First-principles data

compound & symmetry & case & functional & result & measured \\
\hline
Sr$_{32}$O$_{31}$ & P2/m & - & DFT-r2SCAN & formation energy from the elements -2.90 eV/atom & - \\
K$_5$Au$_3$Hf$_4$O$_{12}$ & C2/m & - & DFT-r2SCAN & net spin moment 0.00 μ_B/atom & - \\
FrLi$_3$Al$_8$Sb$_4$Te$_8$ & P1 & - & DFT-HSE06 & calculated direct gap E$_g$^dir 1.72 eV; calculated E$_{gap}$ with SO coupling 1.57 eV & - \\
Ba$_{11}$Sb$_4$Te$_5$ & Cc & - & r2SCAN+rVV10 & cell volume per atom 42.1 A^3/atom & - \\
MgZnGaBr$_7$ & Cc & (021) slab & DFT-r2SCAN & specific surface energy 0.12 J/m^2 & - \\
MnV2(PO4)2 & P21/c & - & r2SCAN+U & maximum local magnetic moment 4.27 μB; J$_s$ 0.00 T; energy of the lowest non-ferromagnetic order relative to the ferromagnetic state -27 meV per magnetic atom & - \\
Y$_2$CoSi & P6$_3$/mmc & - & DFT-r2SCAN & cell volume per atom 23.8 A^3/atom & - \\
Tl$_2$UO$_4$ & I4/mmm & - & DFT-HSE06 & calculated band-gap energy 3.06 eV & - \\
Ca6Mg2Sb2Te5 & R-3m & neutral Te vacancy, Te-rich & r2SCAN+rVV10 & energy of formation 4.64 eV & - \\
KBa$_3$InAs$_2$Te$_2$ & P2/m & neutral $\mathrm{V_{Te}}$ & r2SCAN+rVV10 & M$_{tot}$(with vacancy) − M$_{tot}$(pristine) 0.95 μB & - \\
Mg5Ag9 & Cm & (010) surface & DFT (LDA) & work function 4.17 eV & - \\
PbO & I4/mmm & - & the study of doping limits (r2SCAN+rVV10, against HSE06's band edges) & VBM-referenced Fermi energy at the hole-doping limit 0.46 eV & - \\
Ba$_2$Ta$_7$O$_9$S & P4mm & - & DFT-r2SCAN & net spin moment 0.00 μ_B/atom & - \\
TlNb2S4 & R-3m & - & r2SCAN+rVV10 & cell volume per atom 20.9 A^3/atom & - \\
Ba$_3$(CN$_2$)$_2$ & P-3m1 & - & r2SCAN+rVV10 & net spin moment 0.00 μ_B/atom & - \\
CsCo$_{24}$Ge$_{26}$ & P6/mmm & - & DFT-r2SCAN & formation energy from the elements -0.06 eV/atom & - \\
Y$_4$RhSe$_3$ & I-43m & (411) slab & DFT-r2SCAN & specific surface energy 0.96 J/m^2 & - \\
KBa$_3$Sr$_2$Mn$_6$O$_{18}$ & P6$_3$/mcm & - & DFT-r2SCAN & density ρ 5.63 g/cm3; E$_{compound}$ − E$_{competing}$ phases 54 meV atom⁻¹; cohesive energy 5.15 eV/atom; density of states at the Fermi level 0.47 per eV per atom & - \\
Ba$_6$MgNi$_2$W$_3$O$_{18}$ & I4/mmm & - & DFT-r2SCAN & net spin moment 0.00 μ_B/atom & - \\
In$_{19}$As$_{14}$Te$_7$ & P31m & - & DFT-r2SCAN & formation energy from the elements -0.37 eV/atom & - \\
Tl$_2$HfO$_3$ & Pnma & - & DFT-r2SCAN & formation energy from the elements -2.19 eV/atom & - \\
KHgF$_3$ & R3c & - & DFT-r2SCAN & cell volume per atom 17.4 A^3/atom & KHgF3 (Cmmm): volume 17.15 Å³/atom (diffraction) \\
NaBC & P-6m2 & - & DFT-HSE06 & calculated direct gap E$_g$^dir 1.06 eV & - \\
Hf$_5$Ni$_{21}$Pt$_5$Te$_{10}$ & I4 & - & DFT-r2SCAN & weighted surface energy of the Wulff shape 0.34 J/m^2; area fraction of the dominant facet family in the Wulff shape 84 %; ECS flatness 9.5; crystal elongation from the Wulff construction 1; particle sphericity from the Wulff construction 0.45 & - \\
Mg$_3$Mn$_2$O$_6$ & C2/m & - & a learned potential, on a structure that the potential relaxed and DFT didn't & mean atomic volume of the structure optimised with a machine-learned potential and not with DFT 10.17 A^3/atom; MLFF formation energy E$_{form}$ of the MLFF-optimised structure without DFT re-optimisation -2.616 eV/atom; MLIP energy above competing phases (MLIP-relaxed structure, no DFT relaxation) 30 meV atom⁻¹ & - \\
ScGe4Te2 & P-3m1 & - & DFT-r2SCAN & cell volume per atom 26.9 A^3/atom & - \\
Ba2AlSbS2 & Pnma & - & DFT-HSE06 & calculated band-gap energy 1.74 eV & - \\
Li$_2$SrCaGa$_2$N$_4$ & P2$_1$/c & site: Sr & r2SCAN+U ΔSCF, scaled to measurement & estimated position of the lowest-energy 4f–5d absorption of trivalent cerium 2.10 eV & - \\
V$_2$W$_3$O$_{14}$ & R-3m & - & r2SCAN+U+rVV10 & modulus of rigidity (G) 48 GPa; Young's modulus 113 GPa & - \\
Y2GaHf3N3 & Cmcm & (011) surface & DFT-r2SCAN & specific surface energy 1.87 J/m^2 & - \\
ordered InSe$_{0.25}$S$_{0.75}$ & P3m1 & - & r2SCAN+rVV10 & formation energy from the elements -0.68 eV/atom & - \\
Th$_7$Co$_4$Si$_9$ & P-6 & - & DFT-r2SCAN & formation energy from the elements -0.72 eV/atom & - \\